Simulation summary

tetradymite-type Sb2SeTe2 (R-3m) (-1% biaxial strain in the (11-20) plane) was studied in HSEsol, where its calculated band gap E$_g$ equals 0.16 eV. Experimentally, unstrained Sb2SeTe2 (R-3m) has a band gap of 0.34 eV (296 K, optical transmission).